Simulation summary

Compound, Space group, Method, Volume per atom [A^3/atom], experiment
ordered Hf₀.₅Zr₀.₅Si, Pmc2₁, DFT-PBE, 17.5, -
beta-Sn, -, DFT (LDA), 26.0, "volume = 27.06 Å³/atom (298 K, diffraction)"
InSn₃, I4/mmm, DFT-PBEsol, 26.3, -
ScCuS₂, P3m1, SevenNet-0+D3(BJ) (machine-learned potential), 17.6, volume = 18.40 Å³/atom (diffraction)
Sr₂CaAsBr₃, P4/mmm, PET-OMat-S (machine-learned potential), 34.0, -
InScSe₃, P6₃/mmc, PET-OMat-S (machine-learned potential), 27.4, -
CuGaS₂, Pmn2₁, r2SCAN+D3(BJ)-ATM, 18.6, CuGaS2 (I-42d): volume = 18.72 Å³/atom (diffraction)
Ru₃HgB, Pm3̄m, DFT-PBE, 14.2, -
beta-Lu₂Si₂O₇, -, DFT-PBE, 13.0, "volume = 12.51 Å³/atom (293 K, diffraction)"
BeZnSTe, Cm, DFT-PBEsol, 20.3, -
AuSn₂, Fm3̄m, SevenNet-0 (machine-learned potential), 26.5, AuSn2 (Pbca): volume = 23.72 Å³/atom (diffraction)
ZnWO4, P2/c, vdW-DF-cx, 11.1, volume = 11.03 Å³/atom (diffraction)